First-principles data

Formula, Symmetry, Case, Theory, Remark, Result, measured
AsSb2Te4, R-3m, -, r2SCAN+rVV10, -, lowest optical phonon at the zone centre (negative if imaginary) 37.74 cm⁻¹, -
Cd2AuZn3, R-3m, +1% biaxial strain in the (0001) plane, PBEsol, doubtful, energy relative to the unstrained cell 1.054 meV/atom, -
Zr2Au2C, "R-3m, #166", on the lattice of Ti2Au2C, r2SCAN, -, mean distance to the nearest neighbour 2.415 Å; mean distance from the Zr site to its 3 nearest neighbours 2.194 Å, -
C20H14N4, "P-1, #2", at 3 GPa, r2SCAN+D3(BJ)-ATM, -, electron effective mass 1.68 electron masses, -
Al2B5N4Sb3, "R3m, #160", -, r2SCAN+rVV10, -, volume 12.5 Å³ per atom, -
CrCo3, "Pm-3m, #221", -, r2SCAN, -, bulk modulus 293 GPa, -
Zr3MoC4, "I4/mmm, #139", -, LDA, -, density of states within about 0.2 eV of the Fermi level 0.354 states/eV per atom, -
ordered Ta1.5Nb0.5O5, "P1, #1", +3% uniaxial strain along [100], evGW0@r2SCAN, -, theoretical smallest direct gap 4.843 eV, -
NbNi2Rh3Al2, "P3m1, #156", -, PET-OMat-S (machine-learned potential), -, elastic constant C44 44.46 GPa; Poisson's ratio (Hill average) 0.368; longitudinal speed of sound in a polycrystal 5.483 km/s; transverse speed of sound in a polycrystal 2.503 km/s; elastic Debye temperature 346.7 K, -
W2Ta2C3, C2/m, -, HSE06, -, volume 11.6 Å³ per atom, -
Sc6CuTeSe, "P-62m, #189", -, PBEsol, -, density of states within about 0.4 eV of the Fermi level 1.122 states/eV per atom, -
Sc3TeS2, "P-3m1, #164", "-2.25% biaxial strain in the (0001) plane, other dimensions held", r2SCAN+D3(BJ), -, "density of states within about 0.4 eV of the Fermi level 0.535 states/eV per atom; energy relative to the unstrained cell 11.30 meV/atom; mean in-plane stress, positive in tension -3.647 GPa", -
VRh, Cmmm, -2.25% uniaxial strain along [010], r2SCAN, -, theoretical band gap 0.00 eV, -
BiS2, "C2/m, #12", -, rev-vdW-DF2, -, bulk modulus 23 GPa, "BiS2 (monoclinic high-pressure phase, C2/m): bulk modulus 35.5 GPa (powder XRD in diamond anvil cell)"
V4Mn, "I4/m, #87", -, r2SCAN, -, elastic constant C33 348.2 GPa; elastic constant C44 43.49 GPa; Poisson's ratio (Hill average) 0.378; longitudinal speed of sound in a polycrystal 6.539 km/s; transverse speed of sound in a polycrystal 2.893 km/s; elastic Debye temperature 418.1 K, -
Mg4CrSTe4, "I-4, #82", -, AM05, doubtful: it includes the strain energy of another functional's geometry, formation energy -0.62 eV per atom, -
Kr, "P63/mmc, #194", at 8 GPa, B3PW91, -, theoretical smallest direct gap 9.604 eV, Kr (Fm-3m) at ambient pressure: band gap 11.59 eV
Ti3VC2P2, "P-3m1, #164", +1.2% uniaxial strain along [0001], r2SCAN-L, -, density of states within about 0.4 eV of the Fermi level 0.460 states/eV per atom, -
BaZnCd6, "P4/mmm, #123", -, PET-MAD-S 1.6 (machine-learned potential), -, bulk modulus 41 GPa, -
C10HgMn2O10, "P-1, #2", -, r2SCAN+rVV10, -, lowest optical phonon at the zone centre (negative if imaginary) 49.66 cm⁻¹, -
antiperovskite Sc3InN, "Pm-3m, #221", -, TPSS, -, volume 17.7 Å³ per atom, volume 17.60 Å³/atom (diffraction)
tetragonal β-Bi2O3, -, -, r2SCAN, -, theoretical band gap 2.02 eV, "optical gap 2.27 eV (from a Tauc plot for an indirect gap, at an unstated temperature, by diffuse reflectance, on a powder)"
Pb7SSe4Te2, "R-3m, #166", +1.6% uniaxial strain along [11-20], r2SCAN, doubtful, electron effective mass 0.15 electron masses, -
Pb4GeS4Se, "R3m, #160", -, r2SCAN, -, volume 25.9 Å³ per atom, -